Calculated properties

ZrSi5CGe5 [P3m1, No. 156] by r2SCAN => density 4.212 g/cm³, mean distance to the nearest neighbour 2.283 Å, lattice constant a 3.670 Å, lattice constant c 20.51 Å, mean distance from the Zr site to its 4 nearest neighbours 2.853 Å
BeHgZn2Se4 [R3m, No. 160], [0001] axis strained uniaxially by +1% by HSE06 => calculated band gap 1.26 eV
In4BP2As3 [R3m] by PET-OMAD-S (machine-learned potential) => lowest optical phonon at the zone centre (negative if imaginary) 31.21 cm⁻¹
Li8ZrSnO8 [Amm2] by mBJ (remark: doubtful) => hole mass (harmonic mean over directions) 6.438 m_e
S (elemental sulfur) [P21/c, No. 14], (010)-plane biaxial strain: -1% by r2SCAN+D3(BJ) (remark: doubtful: the result may have an error that comes from the set-up or the analysis) => mean electron effective mass 2.03 electron masses
Ti3Ru4Ni2Al3 [P-3m1, No. 164] by MACE-MPA-0 (machine-learned potential) => formation energy -0.74 eV per atom
AmBi [R-3m, No. 166] by LDA => volume 31.1 Å³ per atom
Ca3MgGe6 [Pm] by HSE06 => volume 26.7 Å³ per atom
Y5Ge3 [P63/mcm], at 3 GPa by rSCAN => calculated band gap 0.00 eV [experiment: Y5Ge3 (P63/mcm) at ambient pressure: band gap 0 eV (metallic, no gap)]
In5B3As5Sb3 [R3m, No. 160] by PBEsol => density of states within about 0.4 eV of the Fermi level 0.250 states/eV per atom
Sr6SnO8 [Fm-3m] by PBEsol => elastic constant C44 50.02 GPa, Poisson's ratio (Hill average) 0.251, longitudinal speed of sound in a polycrystal 5.738 km/s, transverse speed of sound in a polycrystal 3.307 km/s, elastic Debye temperature 423.8 K
ZrIn6 [Fm-3m] by PBEsol (remark: without LO-TO splitting) => highest zone-center phonon frequency 179 cm⁻¹
Ba3SSe2 [P-3m1, No. 164] by GLLB-SC => calculated smallest direct gap 4.288 eV
wurtzite zinc telluride [P63mc, No. 186], (11-20)-plane biaxial strain: +3% by HSE06 => calculated smallest direct gap 1.746 eV, hole mass (harmonic mean over directions) 0.272 m_e, energy relative to the unstrained cell 14.20 meV/atom, mean in-plane stress, positive in tension 2.635 GPa [experiment: ZnTe (P63mc): band gap 2.3 eV (nanostructure, micro-photoluminescence of single nanowires at room temperature); unstrained ZnTe (phase not stated): hole mass 0.6 m_e (300 K, zincblende and wurtzite not distinguished)]
BaNiGe2 [R-3m, No. 166] by PBEsol => volume 21.4 Å³ per atom
cassiterite (tin(IV) oxide) by HSE06 => calculated band gap 2.90 eV [experiment: band gap 3.5 eV (approximate)]